First-principles data

| crystal | symmetry | case | method | remark | result | experiment |
|---|---|---|---|---|---|---|
| MoTa2C3 | P-3m1 | - | PBE | doubtful: it includes the strain energy of another functional's geometry | heat of formation -0.39 eV per atom | - |
| TiTaW2 | P4/mmm | - | EAM (force field) | without LO-TO splitting | top zone-centre optical mode 273 cm-1 | - |
| AlSb | F-43m | - | PW91 | - | electron band mass 0.31 mₑ | electron mass 0.39 m_e (zincblende, X minimum) |
| CoAl3 | P4/mmm | - | LDA | - | C13 67.24 GPa; C33 161.2 GPa; C44 4.08 GPa; Hill-averaged Poisson ratio 0.390 | - |
| rock-salt PbTe | Fm-3m | +2.25% biaxial strain in the (001) plane, other dimensions held | GFN1-xTB (tight binding) | - | strain energy per atom 27.43 meV per atom; average in-plane normal stress (+ tensile, − compressive) 6.099 GPa | - |
| KLi2Sb | Fm-3m | - | LDA | - | volume per atom 21.4 A^3/atom | - |
| rhombohedral CdMgS₂ | R3m | - | PBEsol | - | volume per atom 23.5 A^3/atom | - |
| tetragonal TaTiC₂ | P4/mmm | periodic 1/1 multilayer | PBE | - | c-axis resistivity scaling figure of merit (ρ0λ) 9.392 10⁻¹⁶ Ω m² | - |
| cubic Zn₃HgTe₄ | P4̄3m | - | PBEsol | - | theoretical energy band gap 0.64 eV | - |
| rock-salt calcium monosulfide | - | - | PBEsol | - | mass per unit volume 2.683 g/cc; mean NN distance 2.816 Å; unit cell dimension a 5.632 Å; average nearest-neighbor distance at the 6-coordinate Ca site 2.816 Å | density 2.59 g/cm³ (oldhamite, calculated from X-ray cell), a = 5.68 Å (cF8) |
| tetragonal BeZnS₂ | P4̄m2 | - | SCAN | without LO-TO splitting | top zone-centre optical mode 567 cm-1 | - |
| tetragonal SnGe₄C | I4̄m2 | - | r2SCAN | - | mass per unit volume 5.652 g/cc; mean NN distance 2.324 Å; unit cell dimension a 3.846 Å; cell length c 16.73 Å; average nearest-neighbor distance at the 4-coordinate C site 2.188 Å | - |
| hexagonal tungsten monocarbide | - | - | PBE | - | D(E) averaged from about 0.2 eV below to about 0.2 eV above EF 0.144 states/eV per atom | - |
| trigonal AgCuRu | P3m1 | - | r2SCAN | - | bulk elastic modulus 179 GPa | - |
| chalcopyrite AISe | - | - | PBEsol | - | mass per unit volume 5.785 g/cc; mean NN distance 2.608 Å; unit cell dimension a 6.065 Å; cell length c 11.88 Å; average nearest-neighbor distance at the 4-coordinate Se site 2.608 Å | density 5.82 g/cm³ (chalcopyrite, 298 K), a = 6.102, c = 11.69 Å (chalcopyrite, 298 K) |
| beta1-Cu₃Al | - | +0.8% isotropic strain within the (001) plane | PBEsol | - | basal-plane ρλ 7.078 10⁻¹⁶ Ω m²; c-axis resistivity scaling figure of merit (ρ0λ) 7.112 10⁻¹⁶ Ω m²; strain energy per atom 0.114 meV per atom; average in-plane normal stress (+ tensile, − compressive) 0.260 GPa | - |
| tetragonal Ga₂AlAs₃ | I4̄m2 | - | RPBE+D3 | - | hole eff. mass (directional harmonic avg.) 0.146 mₑ | - |
| rutile SnO2 | P42/mnm | - | PBE | - | hole eff. mass (directional harmonic avg.) 1.460 mₑ | - |
| rock-salt columbium carbide | - | 4 GPa | PBEsol | - | unit cell dimension a 4.430 Å; mass per unit volume 8.015 g/cc; mean NN distance 2.215 Å; shortest center-to-vertex distance in the C coordination polyhedron 2.215 Å; first-shell C bond distance (max.) 2.215 Å; ΔV/V -1.206 % | NbC (cubic, Fm-3m) at ambient pressure: density 7.82 g/cm³ (298 K); NbC (γ, fcc (rock-salt), Fm-3m) at ambient pressure: a = 4.461 Å |
| delafossite silver indium oxide | R3̄m | +2.4% isotropic strain within the (0001) plane | AM05 | - | volume per atom 15.5 A^3/atom | unstrained AgInO2 (R-3m): volume 14.63 Å³/atom (diffraction) |
| cubic V (vanadium metal) | Im3̄m | -1% isotropic strain within the (001) plane | r2SCAN | - | D(E) averaged from about 0.2 eV below to about 0.2 eV above EF 1.647 states/eV per atom; mean carrier speed at the Fermi energy 4.158 10⁵ m/s; isotropically averaged Drude plasma energy 8.278 eV; basal-plane Drude plasma energy ħω_p 8.316 eV; unscreened plasma frequency along c 8.202 eV; mean ρ0 × λ over crystal directions 3.483 10⁻¹⁶ Ω m² | unstrained V (Im-3m): plasma energy 4.92 eV (from infrared Drude fit, optical), plasma energy 5.16 eV (Drude fit by eye to infrared optical constants), plasma energy 5.29 eV (from infrared Drude fit, optical) |
| palladinite (palladous oxide) | - | 15 GPa | HSE06 | - | theoretical direct gap Eg,dir 0.953 eV | PdO (P42/mmc) at ambient pressure: band gap 0.8 eV |
| α-elemental gallium | - | +3.6% shear deformation between [010] and [001] | PBEsol | - | bulk resistivity at room temperature 12.9 micro-ohm cm | unstrained Ga (Cmce): resistivity 14.85 μΩ cm (295 K, residual resistivity subtracted) |
| cubic Ga₄SbN₃ | P4̄3m | - | PBE | doubtful | D(E) averaged from about 0.4 eV below to about 0.4 eV above EF 0.223 states/eV per atom | - |